Task: estimate the PBEsol result for Mo$_4$NbW (P$\bar{3}$m1).
Answer: cell volume per atom 15.7 Å³ per atom

Task: estimate the vdW-DF3-opt2 result for Ga2Al2AsSb3 (P3m1) (+2% biaxial strain in the (11-20) plane).
Answer: cell volume per atom 28.7 Å³ per atom

Q: What does r2SCAN give for kesterite SnAg$_2$CdS$_4$?
A: The cell volume per atom is 24.6 Å³ per atom.

Q: What does r2SCANh give for Al$_2$In$_2$PSb$_3$ (P3m1)?
A: The cell volume per atom is 29.6 Å³ per atom.

Q: What does PET-OMat-S (machine-learned potential) give for V3Ni2 (I4/mmm) (+2% uniaxial strain along [001])?
A: The cell volume per atom is 12.3 Å³ per atom.

Task: estimate the r2SCAN+D3(BJ) result for MgPb2I6 (C2/m) (-1.5% uniaxial strain along [010]).
Answer: cell volume per atom 40.3 Å³ per atom

Q: What does GFN1-xTB (tight binding) give for ordered PbSe$_{0.5}$Te$_{0.5}$ (R$\bar{3}$m) (+1.5% biaxial strain parallel to (0001))?
A: The cell volume per atom is 28.2 Å³ per atom.

Q: What does SG4 give for ScBa$_2$O$_3$F (P4/nmm) (-2.4% uniaxial strain parallel to [001])?
A: The cell volume per atom is 16.2 Å³ per atom.

Task: estimate the rVV10 result for V$_2$WTaS$_8$ (P3m1).
Answer: cell volume per atom 18.7 Å³ per atom

Task: estimate the PET-OMAD-S (machine-learned potential) result for GaPtNb (F$\bar{4}$3m) (-1% uniaxial strain parallel to [001]).
Answer: cell volume per atom 18.0 Å³ per atom

Q: What does HSE06 give for GdSc5TeO12 (P1)?
A: The cell volume per atom is 11.8 Å³ per atom.

In the lab, unstrained NiO (Fm-3m) shows a volume of 9.11 Å³/atom (diffraction).
Q: What does PBEsol give for nickelous oxide (R$\bar{3}$m) (-2% uniaxial strain parallel to [1$\bar{1}$00])?
A: The cell volume per atom is 8.7 Å³ per atom.

Task: estimate the HSE06 result for Zr3N2 (R-3m).
Answer: cell volume per atom 14.4 Å³ per atom

Task: estimate the r2SCAN result for SnCs$_2$Cl$_4$Br$_2$ (I4/mmm).
Answer: cell volume per atom 33.7 Å³ per atom

Q: What does HSE06+D3(BJ) give for Lu2CCl2 (R-3m)?
A: The cell volume per atom is 19.7 Å³ per atom.

Q: What does r2SCAN give for Mg2Zn2STe3 (Pmm2) (+3% uniaxial strain along [100])?
A: The cell volume per atom is 28.7 Å³ per atom.

Task: estimate the HSE06 result for ordered Si$_{1.5}$Ge$_{0.5}$C$_3$ (Cm) (+0.75% biaxial strain parallel to (100)).
Answer: cell volume per atom 10.1 Å³ per atom

In the lab, unstrained MgSiO3 (Pbca) shows a volume of 10.42 Å³/atom (diffraction).
Q: What does optB88-vdW give for magnesium metasilicate (C2/m) (+2.4% biaxial strain parallel to (001))?
A: The cell volume per atom is 10.7 Å³ per atom.

Q: What does vdW-DF3-opt1 give for NaTlO (R-3m)?
A: The cell volume per atom is 18.4 Å³ per atom.

In the lab, Zn2TiO4 (P4322) shows a volume of 10.81 Å³/atom (diffraction).
Task: estimate the HISS result for Zn2TiO4 (Imma).
Answer: cell volume per atom 10.7 Å³ per atom

Task: estimate the rVV10 result for SnZrHfSe$_6$ (P312).
Answer: cell volume per atom 26.5 Å³ per atom

Task: estimate the PBEsol result for La3RuZn2 (P4/mmm) (-2.4% biaxial strain in the (001) plane).
Answer: cell volume per atom 23.7 Å³ per atom

Task: estimate the PBEsol result for TiGeO4 (I-4m2).
Answer: cell volume per atom 11.1 Å³ per atom

Q: What does SevenNet-0 (machine-learned potential) give for Mn3FeAl4 (P4/mmm) (+3% biaxial strain in the (110) plane)?
A: The cell volume per atom is 12.9 Å³ per atom.

Task: estimate the r2SCAN+rVV10 result for VNbMgO$_2$F$_8$ (Cm) (+3.6% uniaxial strain parallel to [100]).
Answer: cell volume per atom 14.8 Å³ per atom

Experimentally, SrTiO3 (Pm-3m) has a volume of 11.91 Å³/atom (diffraction).
Q: What does PET-OMat-S (machine-learned potential) give for strontium titanium trioxide (R$\bar{3}$)?
A: The cell volume per atom is 13.6 Å³ per atom.

Q: What does PET-OMAD-S (machine-learned potential) give for AgRhMg$_4$ (P4/mmm)?
A: The cell volume per atom is 17.7 Å³ per atom.

Task: estimate the r2SCAN result for In$_3$AuBa$_2$ (Cm) (at 4 GPa).
Answer: cell volume per atom 28.5 Å³ per atom

Q: What does HISS give for Cu$_4$ZnRh (F$\bar{4}$3m)?
A: The cell volume per atom is 12.7 Å³ per atom.

Q: What does r2SCAN-L give for FeCu3Si6N6 (P-31m)?
A: The cell volume per atom is 19.8 Å³ per atom.

Q: What does HSE06 give for Al$_3$Fe$_2$Mn (P4/mmm) (at 4 GPa)?
A: The cell volume per atom is 12.2 Å³ per atom.

Task: estimate the PET-MAD-S 1.6 (machine-learned potential) result for AlIn$_4$P$_3$N$_2$ (Cm).
Answer: cell volume per atom 20.0 Å³ per atom